compound, symmetry, system, method, remark, result, experiment
LiBiS₂, "P4/mmm, No. 123", +1.5% biaxial strain in the (001) plane, PBEsol, -, computed band gap 0.00 eV, -
CdI₂, -, atomically thin sheet, HSE06, -, ionization energy 7.10 eV, -
VNbSe₄, "Cmmm, No. 65", +2% biaxial strain in the (001) plane, PBEsol, -, computed band gap 0.00 eV, -
Mn2NCl, P3m1, on the lattice of Co2NCl, MS2, -, density of states within about 0.2 eV of the Fermi level 0.277 states/eV per atom; mean Fermi velocity 2.379 10⁵ m/s; spin polarisation near the Fermi level -15.53 %; largest spin moment on one atom 3.276 μB, -
CrMnSi₂, "Pmn2₁, No. 31", -, LDA, doubtful: it includes the strain energy of another functional's geometry, formation energy -0.29 eV per atom, -
Sn₂CO₆, "C222, No. 21", -, HSE06, -, computed smallest direct gap 3.346 eV, -
BaAl₂SnO₆, "I4̄2m, No. 121", -, PBEsol, -, electron effective mass 0.25 electron masses, -
β-Si₃N₄, -, +2.4% uniaxial strain along [0001], PBE, -, mean transverse strain -0.433 %, -
In2AuSn, P3m1, -, PBE, doubtful, mean Fermi velocity 8.809 10⁵ m/s, -
BaTi₂HfO₆, "P4/mmm, No. 123", -, PBEsol, -, density of states within about 0.2 eV of the Fermi level 0.454 states/eV per atom, -
HfNb₂CN₂, "P3m1, No. 156", +1% biaxial strain in the (11-20) plane, r2SCAN, -, lattice constant a 3.185 Å; lattice constant c 7.821 Å; density 9.861 g/cm³; mean distance to the nearest neighbour 2.226 Å; shortest distance from N to its first shell of neighbours 2.201 Å; longest distance from N to its first shell of neighbours 2.284 Å, -
CaPt5, P6/mmm, -, PW91, -, density of states within about 0.2 eV of the Fermi level 0.572 states/eV per atom, -
CaHCl, P4/nmm, on the lattice of SrHCl, PBE, -, lowest optical phonon at the zone centre (negative if imaginary) 57.92 cm⁻¹; mean electronic relative permittivity 3.549; long-wavelength refractive index (mean over directions) 1.884; birefringence (extraordinary less ordinary index) -0.030, -
W₂Mo₂GeSi₇, "P4mm, No. 99", +2.4% biaxial strain in the (001) plane, revTPSS, -, density of states within about 0.4 eV of the Fermi level 0.117 states/eV per atom, -
Sb₂STe₂, "Cm, No. 8", -, r²SCAN+D3(BJ), -, volume 30.7 Å³ per atom, -
CoRhAl₆, "P6̄m2, No. 187", -, PBE, -, density 4.534 g/cm³; mean distance to the nearest neighbour 2.474 Å; lattice constant a 4.222 Å; lattice constant c 7.681 Å; mean distance from the Rh site to its 11 nearest neighbours 2.655 Å, -
C, -, "sheet, -1.5% uniaxial strain along a shortest lattice vector", PET-MAD-S 1.6 (machine-learned potential), without LO-TO splitting, highest zone-center phonon 1399 cm⁻¹, -
double perovskite Ba2FeMoO6, Fm-3m, -, PBE, -, density of states within about 0.2 eV of the Fermi level 0.203 states/eV per atom; spin polarisation near the Fermi level -100 %; largest spin moment on one atom 3.551 μB, "ordered moment = 4.1 μB (for Fe, 10 K, neutron powder diffraction)"
MnFe₂CoNi₂, "P2/m, No. 10", -0.8% uniaxial strain along [010], PBE, -, magnetic moment 1.96 μB per atom, -
HfSiO4, P-4m2, -, PBE, -, volume 10.4 Å³ per atom, HfSiO4 (I41/amd): volume = 10.73 Å³/atom (diffraction)
MgZnO₂, "P3m1, No. 156", -1.5% biaxial strain in the (0001) plane, HSE06@PBE, -, computed band gap 3.60 eV, "MgZnO2 (alloy, P63mc): band gap = 4.5 eV (film)"
Sc₄AlN₅, "R3̄m, No. 166", +2% biaxial strain in the (0001) plane, LDA, -, "energy relative to the unstrained cell 13.23 meV/atom; mean in-plane stress, positive in tension 9.934 GPa", -
LaTl3, Pm-3m, on the lattice of LaIn3, PBEsol, -, density of states within about 0.2 eV of the Fermi level 0.497 states/eV per atom; shear modulus (Hill average) 30.63 GPa; Young's modulus (Hill average) 80.39 GPa; elastic constant C11 102.9 GPa; elastic constant C12 55.56 GPa; elastic constant C44 36.40 GPa, -
Sr₂HfSnO₆, "P4/mmm, No. 123", -, MACE-MPA-0+D3(BJ) (machine-learned potential), -, volume 13.8 Å³ per atom, -
CsY₂CAs, "P4mm, No. 99", +1% biaxial strain in the (001) plane, PBE, -, lattice constant a 4.844 Å; lattice constant c 7.578 Å; density 3.713 g/cm³; mean distance to the nearest neighbour 2.754 Å; shortest distance from Cs to its first shell of neighbours 3.444 Å; longest distance from Cs to its first shell of neighbours 3.444 Å, -
TiVW₂N₂, "C222₁, No. 20", -, PET-OMat-S (machine-learned potential), -, volume 11.9 Å³ per atom, -
Sn₃Si₅, "R3m, No. 160", on the lattice of Ge3Si5, PBE, -, mean distance to the nearest neighbour 2.326 Å; mean distance from the Sn site to its 4 nearest neighbours 2.482 Å, -
IrRhCo8, P3m1, +0.75% biaxial strain in the (0001) plane, MACE-MPA-0 (machine-learned potential), -, volume 12.0 Å³ per atom, -
CrTe2, -, "sheet, +4% uniaxial strain in its plane, at right angles to a shortest lattice vector, other dimensions held", CHGNet 0.3.0 (machine-learned potential), -, "energy relative to the unstrained cell 2.531 meV/atom; uniaxial stress, positive in tension 0.488 N/m", -
NbSi₂, "P6₂22, No. 180", on the lattice of MoSi2, r2SCAN, -, density of states within about 0.2 eV of the Fermi level 0.380 states/eV per atom, -
Zn₃Cu₂O₄Cl₂, "I4/mmm, No. 139", -, PBEsol+D3(BJ), -, computed band gap 0.00 eV, -
Sb2SSeTe, -, sheet, PBE, -, lattice constant a 4.098 Å; mean distance to the nearest neighbour 2.878 Å; height between the outermost atoms 6.886 Å; shortest distance from Te to its first shell of neighbours 2.981 Å; longest distance from Te to its first shell of neighbours 2.981 Å, -